compound & symmetry & case & functional & remark & result & experimental value \\
\hline
BeMgSi$_2$P$_4$ & I$\bar{4}$ & - & HSE06 & - & calculated smallest direct gap 1.976 eV; hole mass (harmonic mean over directions) 0.398 m_e & - \\
Ag$_2$LiSbTe$_4$ & I$\bar{4}$2m & - & PBEsol & - & shear modulus (Hill average) 8.42 GPa; Young's modulus (Hill average) 23.24 GPa; elastic constant C11 37.68 GPa; elastic constant C12 27.78 GPa; elastic constant C13 29.71 GPa; elastic constant C33 42.58 GPa & - \\
Ag$_2$GaBTe$_2$Se$_2$ & C2 & - & PBEsol & - & highest zone-centre vibration of the computed cell 525.0 cm⁻¹; energy of mixing from Ag2GaBSe4 and Ag2GaBTe4 in the I-4 structure 12.03 meV/atom & - \\
Ba$_2$AlO$_3$Br & P4/nmm & - & GW (G0W0@PBE) & - & calculated smallest direct gap 5.115 eV & - \\
KTaF$_6$ & Fm$\bar{3}$m & - & r2SCAN & without LO-TO splitting & highest zone-center phonon frequency 700 cm⁻¹ & - \\
Te & R$\bar{3}$ & at p = 0.5 GPa & WC & - & lowest optical phonon at the zone centre (negative if imaginary) 63.31 cm⁻¹ & - \\
CaPb$_2$Br$_5$Cl & Cm & - & r²SCAN+rVV10 & - & hole mass (harmonic mean over directions) 1.981 m_e; highest zone-centre vibration of the computed cell 236.6 cm⁻¹; energy of mixing from CaPb2Br6 and CaPb2Cl6 in the C2/m structure -3.400 meV/atom & - \\
Zr4AuGaN2 & P-6m2 & - & MS-B86bl & - & calculated band gap 0.00 eV & - \\
Y4AsBiSb2 & Cmmm & -1.2% biaxial strain in the (001) plane & MACE-MPA-0 (machine-learned potential) & - & lowest optical phonon at the zone centre (negative if imaginary) 55.59 cm⁻¹ & - \\
GaAl2N3 & I4/mmm & +1.6% biaxial strain in the (001) plane & HSE06 & - & calculated smallest direct gap 4.628 eV & GaAl2N3 (alloy, P63mc): band gap 4.87 eV (film, optical transmittance and reflectance) \\
LaYGaZn & F$\bar{4}$3m & - & r2SCAN & - & electron-phonon coupling constant λ 0.489; electrons' mean free path at 300 K 5.071 nm & - \\
V$_5$W$_3$ & Cmmm & - & HSEsol & - & calculated band gap 0.00 eV & - \\
TlAlPAs & R3m & - & HSE06 & - & formation energy -0.23 eV per atom & - \\
ordered Mg$_{0.5}$Cd$_{0.25}$Zn$_{0.25}$S & I$\bar{4}$2m & - & r2SCAN & - & hole mass (harmonic mean over directions) 0.546 m_e & - \\
ordered In$_{0.5}$Ga$_{0.5}$Se & Pmn2$_1$ & lattice fixed to that of InGaS$_2$ & HSE12s & - & calculated band gap 1.26 eV & - \\
LaPdMnGe$_2$ & I$\bar{4}$m2 & at p = 10 GPa & MACE-MPA-0 (machine-learned potential) & without LO-TO splitting & highest zone-center phonon frequency 235 cm⁻¹ & - \\
Al$_2$BiAsTe$_4$ & P2/m & - & PBEsol & - & formation energy -0.07 eV per atom & - \\
omega-Zr & - & - & EAM (force field) & - & volume 23.4 Å³ per atom & Zr (Im-3m): volume 23.72 Å³/atom (diffraction) \\
Pd2CuZn6 & P-62m & - & r2SCAN & - & resistivity from phonons at 300 K (in the basal plane) 6.616 μΩ cm; resistivity from phonons at 300 K (along c) 13.30 μΩ cm; electron-phonon coupling constant λ 0.334; electrons' mean free path at 300 K 14.01 nm & - \\
ZrOHI & R-3m & - & LDA & without LO-TO splitting & highest zone-center phonon frequency 1297 cm⁻¹ & - \\
AgInSe$_2$ & R$\bar{3}$m & - & LDA & - & lowest optical phonon at the zone centre (negative if imaginary) 66.15 cm⁻¹ & - \\
ordered Sn$_{0.5}$Ge$_{1.5}$SiN$_4$ & R3m & - & MS2 & - & calculated band gap 2.41 eV & - \\
BiPTe$_2$I$_2$ & Pm & - & r2SCAN & - & hole mass (harmonic mean over directions) 1.269 m_e & - \\
AgAuN$_4$Te$_2$ & P$\bar{1}$ & - & r²SCAN+D3(BJ) & doubtful & lattice constant c 8.379 Å & - \\